Calculated properties

Br$_3$CaCs [#63] by r2SCAN+rVV10 → enthalpy of formation -2.25 eV/atom
PtRb$_2$S$_2$ [#71] by HSEsol → enthalpy of formation -1.08 eV/atom
Cd$_3$In$_2$S$_6$ [#156] by r2SCAN+rVV10 → enthalpy of formation -0.72 eV/atom
AsCl$_6$Cs$_2$In [#225] by r2SCAN+rVV10 → enthalpy of formation -1.54 eV/atom
O$_3$W [#183] by HSE06 → enthalpy of formation -2.11 eV/atom [expt.: O3W (P21/c): formation enthalpy -842.9 kJ/mol]
BeHoIr$_2$Si [#107] by PBE → enthalpy of formation -0.90 eV/atom
Al$_2$Ni$_2$Si [#156] by PBEsol → enthalpy of formation -0.62 eV/atom
fergusonite LuNbO$_4$ by PBEsol → enthalpy of formation -3.20 eV/atom
Al$_6$Ni$_3$Si [#139] by r2SCAN → enthalpy of formation -0.40 eV/atom
F$_6$TcV [#149] by r2SCAN+U → enthalpy of formation -2.60 eV/atom
H$_6$MnNiO$_6$ [#1] by r2SCAN+U+rVV10 → enthalpy of formation -1.28 eV/atom
AuBeRbS$_2$ [#67] by HSEsol → enthalpy of formation -0.94 eV/atom
H$_3$LiPt [#221] by PBEsol → enthalpy of formation -0.39 eV/atom
FeINa$_2$O$_6$ [#148] by r2SCAN → enthalpy of formation -1.21 eV/atom
W7Ir11Zn2 [Pmm2] by PBE → enthalpy of formation -0.27 eV/atom
Ga$_2$O$_6$Ti$_7$ [#12] by r2SCAN+rVV10 → enthalpy of formation -2.40 eV/atom